| Compound | Space group | Case | Theory | Remark | Result | experiment |
|---|---|---|---|---|---|---|
| tetragonal LaTaNbCu₂ | I4̄m2 | fixed LaTaNbIr₂ cell | HSE06 | - | density of states within about 0.2 eV of the Fermi level 0.986 states/eV per atom | - |
| monoclinic Zr₂NbMo₅ | C2/m | - | HSE06 | - | formation energy 0.10 eV per atom | - |
| cubic manganese hexafluorozirconate | - | +1% biaxial (001) strain at constant perpendicular cell length | HSE06 | - | mean distance to the nearest neighbour 2.027 Å; shortest distance from F to its first shell of neighbours 2.013 Å; longest distance from F to its first shell of neighbours 2.152 Å | - |
| Ba2Cu2CoO2S2 | I4/mmm | at 6 GPa | PET-OMat-S (machine-learned potential) | doubtful: it relaxed to a cell whose proportions differ from the given one's by over 8% | lowest optical phonon at the zone centre (negative if imaginary) 57.54 cm⁻¹ | - |
| rhombohedral Rb₄PbP₂ | R3̄m | - | MACE-MPA-0 (machine-learned potential) | - | shear modulus (Hill average) 4.97 GPa; Young's modulus (Hill average) 12.92 GPa; elastic constant C11 17.06 GPa; elastic constant C12 6.64 GPa; elastic constant C13 7.19 GPa; elastic constant C33 21.89 GPa | - |
| Au2SiBi2 | P21/m | - | PBEsol | - | density of states within about 0.4 eV of the Fermi level 0.439 states/eV per atom; shear modulus (Hill average) 10.28 GPa; Young's modulus (Hill average) 29.30 GPa; highest zone-centre vibration of the computed cell 331.7 cm⁻¹; Poisson's ratio (Hill average) 0.425; longitudinal speed of sound in a polycrystal 2.615 km/s | - |
| orthorhombic VPd₅ | Cmmm | - | PBEsol | without LO-TO splitting | highest zone-center phonon 230 cm⁻¹ | - |
| CdZn4O5 | R3m | - | PBEsol | - | bulk modulus 133 GPa | - |
| orthorhombic ZrFe₃Co₂ | Imm2 | - | r2SCAN-L | - | magnetic moment 1.61 μB per atom | - |
| tetragonal Ag₃AuAl₄ | P4/mmm | - | HSE06 | - | density of states within about 0.2 eV of the Fermi level 0.220 states/eV per atom | - |
| trigonal Hg₃STe₂ | P3m1 | - | HSE12s+SOC | doubtful: the k-points may have missed a band edge, or a crossing of bands | theoretical smallest direct gap 0.355 eV | - |
| cubic TiV₄W | F4̄3m | - | WC | - | density of states within about 0.2 eV of the Fermi level 1.550 states/eV per atom | - |
| α-aluminum trifluoride | - | - | RPA@r2SCAN | - | formation energy -3.83 eV per atom | formation enthalpy -1504 kJ/mol (298 K) |
| delafossite copper(I) aluminate | R3̄m | (101̄0) biaxial strain, ε = +2% | r2SCAN+rVV10 | - | volume 10.1 Å³ per atom | unstrained CuAlO2 (R-3m): volume 10.04 Å³/atom (diffraction) |
| triclinic InAu₂AsSe₄ | P1 | - | PET-OMat-S+D3(BJ) (machine-learned potential) | - | volume 26.2 Å³ per atom | - |
| cubic ScAgCuCd | F4̄3m | - | SevenNet-l3i5 (machine-learned potential) | - | bulk modulus 83 GPa | - |